Simulation summary

Formula  Space group  System  Theory  Computed Eg [eV]  experiment
HP-Bi2O3  P31c  -  GLLB-SC  3.31  Bi2O3 (cubic): band gap = 2.9 eV (300 K, approximate)
Cd6S3Se2Te  R3m  -  HSE06  0.77  -
Cd2Si2P3Sb  C2  -  r²SCAN  1.12  -
PdO2  P6_3mc  +1.5% biaxial strain in the (0001) plane  M06-SX  2.99  -
LiPr2S3H  Immm  -  PBEsol+SOC  0.00  -
LaCuS2  P3m1  +2.25% shear strain between [0001] and [1-100]  HSE06  2.65  -
Sc6As2PSe3  C2/m  -1.2% uniaxial strain along [100]  PBEsol  0.00  -
Pb3SnSeTe3  P4/mmm  -  SCAN  0.00  -
Pb4Bi  P-3m1  -  PBEsol  0.00  -
Y4Zr2C5N  Cm  -  HSE06  0.00  -
Ca2La2Ir3RuSn4  Fmm2  -  PBEsol  0.00  -
Hg2MgTe3  Imm2  -  HSE06  0.96  -
Mg2AuIn  P4/mmm  -  r²SCAN+rVV10  0.00  -
Ti2NiAg  P4/mmm  -  HSE06  0.00  -
PbGaAlSe4  P4/nbm  -  r²SCAN  1.56  -
KNbO3  P4mm  -4.5% uniaxial strain along [001], other dimensions held  rSCAN  2.00  -
Cu2TiS3  C2/m  on the lattice of Cu2HfS3  HSE06  1.32  -
HfZr2VN4  Pmmm  on the lattice of HfZr2TiN4  PBEsol  0.00  -
ZnAl2SnO6  P-3m1  +2.4% biaxial strain in the (0001) plane, other dimensions held  PBE0  1.12  -
In2AlAsSb2  I-4m2  +3% biaxial strain in the (001) plane  TASK  0.75  -
GaAl3N4  Amm2  -1% uniaxial strain along [100]  DD-RSH-CAM  5.18  GaAl3N4 (alloy, P63mc): band gap = 5.2 eV (film, doped, 295 K, photoluminescence)
TiMo2Sb  P42/mmc  -  PBEsol  0.00  -
CaWO4  I4_1/a  +1.12% shear strain between [110] and [001]  LDA  4.04  -
Ba4MgIn  P4/mmm  -  HISS  0.00  -